With r2SCAN, we obtain for VW2Ge6 (space group C2/m) a V/N of 14.9 Å³/atom.
Calculations on a (0001) surface slab of Rh3Si2 (about 10 Å thick, with Co for the outermost Rh) with PBEsol yield a mean nearest-neighbour (NN) spacing of 2.354 angstrom, an out-of-plane distance between the outermost atoms of 7.665 angstrom and a first-neighbor distance from a substitutional site to the film's host atoms of 2.300 angstrom.
With r2SCAN, we obtain for ZrSc3B2C4 (space group Amm2) a mean nearest-neighbour (NN) distance of zirconium for a coordination number of 5 of 2.333 angstrom.
Calculations on the (010) surface of ZrTi2N3 (space group Immm) (6.6 Å film) with PBEsol (remark: doubtful: it includes the strain energy of another functional's geometry) yield an E_surf of 1.63 J m⁻².
With PBEsol, we obtain for TaNb4VN6 (space group Amm2) a heat of formation of -1.32 eV atom⁻¹.
Calculations on a sheet of BiSbTe3 (space group R3m) (3 layers) with r2SCAN+rVV10 yield a hole effective mass (harmonic mean over directions) of 0.564 m_0.
With rev-vdW-DF2, we obtain for a two-dimensional crystal of ordered In0.5Ga0.5Se (space group P-3m1) (2 layers) a conduction band minimum below the vacuum level of 4.74 eV.
Calculations on a neutral vacant oxygen site (Va(O)) (2-fold site) in Rb3As5O9 (space group P31m) (34-atom cell) with HSE06@PBE yield a calculated ε(lowest unoccupied) − ε(highest occupied) of 2.038 eV.
With PBE, we obtain for a neutral Cu interstitial in MgZn3S4 (space group P3m1) (32-atom cell, from the pure elements) a defect formation energy of 2.78 eV.
With PBEsol+D3(BJ), we obtain for Zn2AsBr(11-20) surface (space group R3m) (6.1 Å film) an E_surf of 0.55 J m⁻².
Calculations on bcc In with PBE yield a V/N of 27.8 Å³/atom. Experimentally, In (I4/mmm) has a volume of 26.14 Å³/atom (diffraction).
Calculations on the (100) surface of MnCoSi (space group Pnma) (11.2 Å film) with PBEsol yield an electron work function of 4.21 eV.
Calculations on substitutional tin on the antimony site (Sn(Sb)) in LiSbS2 (space group C2/c) (under +0.5% of biaxial strain in the (100) plane ({112} on the underlying tetragonal axes), 12.5% Sn) with PBEsol yield a unit-cell parameter a of 7.564 angstrom, a cell parameter along the b axis of 7.634 angstrom, a lattice constant c of 6.627 angstrom, an average nearest-neighbor distance at the 6-coordinate dopant site of 2.737 angstrom and a relative change in mean atomic volume of -0.393 %.
With revPBE, we obtain for cubic K2CrF6 (space group Fm-3m) a max. atomic spin moment ms of 1.678 μ_B.
Calculations on substitutional antimony on the selenium site (Sb(Se)) in a sheet of ordered InSe0.5S0.5 (1 in 8) with PBEsol yield a net spin magnetic moment per cell of 1 μ_B and a max. atomic spin moment ms of 0.169 μ_B.
With PBE, we obtain for substitutional palladium on the nickel site (Pd(Ni)) in Al3Ni2 (space group R-3m) (25% Pd) (remark: doubtful) a lattice constant c of 31.00 angstrom.
With r2SCAN, we obtain for NaCu2 (space group Fd-3m) an electronic DOS in a window of about ±0.4 eV centered on the Fermi energy of 0.274 states/eV per atom.
With MACE-MPA-0 (machine-learned potential), we obtain for TiTaNbC3(010) surface (space group Imm2) (4.4 Å film) an E_surf of 2.05 J m⁻².
With PBE, we obtain for NiAs-type AuSn(11-20) surface (8.6 Å film) an electron work function of 4.15 eV.
With LDA, we obtain for ordered Sn2.5Ge0.5N4 (space group Pm) (remark: doubtful: the gap is so narrow that the bands may be inverted) a conduction-band effective mass of 0.12 m_0.
With r2SCAN, we obtain for MnGaGe(100) surface (space group P4/nmm) (7.9 Å film) (remark: doubtful: it includes the strain energy of another functional's geometry) an E_surf of 1.06 J m⁻².
With PBE+D3(BJ), we obtain for a neutral native gallium interstitial (Ga(i)) in ordered GaTe0.25Se0.5S0.25 (space group P3m1) (48-atom cell) a maximum atomic displacement in the host lattice of 0.347 angstrom.
Calculations on the (111) face of diamond (C) (6.2 Å film, hydrogen-capped) with PBEsol yield a calculated VBM–CBM gap of 2.92 eV. Experiment gives bulk C (diamond, Fd-3m) a band gap of 5.4 eV (0 K).
With PBE, we obtain for the (111) surface of delta′-LiAl3 (space group Pm-3m) (7.0 Å film) a mean nearest-neighbour (NN) spacing of 2.841 angstrom, a separation of the film's two opposite outermost atomic planes of 5.082 angstrom and a minimum interatomic distance of 2.835 angstrom.